Nb1 Si4 Ti1 Zr2 (Pmmm, no. 47)
functional: DFT (PBEsol)
mean atomic volume: 16 Å³ per atom

manganese disulfide (MnS₂) (Pnnm, no. 58), under uniaxial strain of -0.75% in the [100] direction
functional: AM05
mean atomic volume: 13 Å³ per atom
lab value: unstrained MnS2 (Pa-3): volume 18.76 Å³/atom (diffraction)

cadmium(II) chloride (CdCl₂) (R3̄m, no. 166), ε_biax = +2% in the (0001) plane
functional: PBE+D3(BJ)
mean atomic volume: 25 Å³ per atom
lab value: unstrained CdCl2 (R-3m): volume 24.94 Å³/atom (diffraction)

Ruddlesden–Popper Sr₄Ti₃O₁₀, under uniaxial strain of +1.6% in the [100] direction
functional: PET-OMat-S (machine-learned potential)
mean atomic volume: 13 Å³ per atom

Co6 Fe5 Ni1 Pt2 (P4mm, no. 99), under uniaxial strain of +1.5% in the [110] direction
functional: EAM (force field)
mean atomic volume: 12 Å³ per atom

Br1 I2 Pb1 Rb1 (P4/mmm, no. 123), at a pressure of 1 GPa
functional: PET-OMAD-S (machine-learned potential)
mean atomic volume: 43 Å³ per atom

Al1 Co4 O8 Si1 (F4̄3m, no. 216), under uniaxial strain of -1.2% in the [111] direction
functional: PET-OMat-S (machine-learned potential)
mean atomic volume: 10 Å³ per atom

C2 Mg1 Nb1 (P4/mmm, no. 123)
functional: DFT (PBEsol)
mean atomic volume: 11 Å³ per atom

Ba1 O6 Pb1 Zr2 (Cm, no. 8)
functional: DFT (PBE)
mean atomic volume: 15 Å³ per atom

W2NiP3 (C2/m)
functional: DFT (PBE)
mean atomic volume: 14 Å³ per atom

Sr3HfTi2O9 (P4/mmm), -1% biaxial strain in the (100) plane
functional: r2SCAN meta-GGA
mean atomic volume: 12 Å³ per atom

Ge1 In1 O7 Sc1 Si1 (P1, no. 1)
functional: PET-OMat-S+D3(BJ) (machine-learned potential)
mean atomic volume: 12 Å³ per atom

Fe3 Mn1 Ni12 (P4/mmm, no. 123)
functional: SevenNet-0 (machine-learned potential)
mean atomic volume: 11 Å³ per atom

As1 Ga2 P1 (P2₁3, no. 198)
functional: PET-OMAD-S (machine-learned potential)
mean atomic volume: 20 Å³ per atom

Ag1 Ni1 (P4/mmm, no. 123)
functional: EAM (force field)
mean atomic volume: 15 Å³ per atom

CoNi2Cu2 (R3m), +0.5% biaxial strain in the (0001) plane
functional: DFT (PBE)
mean atomic volume: 11 Å³ per atom

S1 Se3 W2 (P2/m, no. 10), ε_biax = -1% in the (001) plane
functional: optB88-vdW
mean atomic volume: 20 Å³ per atom

In2 N1 Te1 (R3̄m, no. 166)
functional: PW91
mean atomic volume: 22 Å³ per atom

C1 Cd1 S1 Si1 (P3m1, no. 156)
functional: MACE-MPA-0 (machine-learned potential)
mean atomic volume: 17 Å³ per atom

B11 TiCu, at a pressure of 4 GPa
functional: DFT (PBE)
mean atomic volume: 14 Å³ per atom
lab value: TiCu (P4/nmm) at ambient pressure: volume 14.22 Å³/atom (diffraction)

Ag3NbSe4 (P-42m)
functional: PET-OMAD-S (machine-learned potential)
mean atomic volume: 25 Å³ per atom

L12 Pt3Fe (Pm-3m)
functional: EAM (force field)
mean atomic volume: 14 Å³ per atom
lab value: volume 14.42 Å³/atom (diffraction)

Cd2 Se1 Te1 (P3m1, no. 156), ε_biax = +1.5% in the (0001) plane
functional: bond-order (force field)
mean atomic volume: 31 Å³ per atom

Ir1 Ni6 Pt1 Si8 (Pm, no. 6), ε_biax = +1.2% in the (001) plane
functional: DFT (PBEsol)
mean atomic volume: 13 Å³ per atom

norsethite BaMgC₂O₆ (R3̄m, no. 166), ε_biax = +1.5% in the (101̄0) plane
functional: DFT (PBE)
mean atomic volume: 13 Å³ per atom
lab value: unstrained BaMgC2O6 (R-3m): volume 12.21 Å³/atom (diffraction)

Al1 As5 Ga2 In2 (R3m, no. 160), under uniaxial strain of -2% in the [11̄00] direction
functional: PET-MAD-S 1.6 (machine-learned potential)
mean atomic volume: 25 Å³ per atom

Ge3 Sn1 (P4̄m2, no. 115), under uniaxial strain of -1% in the [110] direction
functional: DFT (PBEsol)
mean atomic volume: 26 Å³ per atom

Ge7 Si1 (P3m1, no. 156)
functional: MACE-MPA-0 (machine-learned potential)
mean atomic volume: 23 Å³ per atom

Al1 N1 Ti3 (Pm3̄m, no. 221)
functional: MACE-MPA-0 (machine-learned potential)
mean atomic volume: 14 Å³ per atom

Al3 Ge1 (P6₃/mmc, no. 194)
functional: DFT (PBE)
mean atomic volume: 17 Å³ per atom

Ni2Cu3Al5 (P4/mmm)
functional: r2SCAN meta-GGA
mean atomic volume: 12 Å³ per atom

TaNbV (Imma), -2.25% biaxial strain in the (001) plane
functional: DFT (PBE)
mean atomic volume: 17 Å³ per atom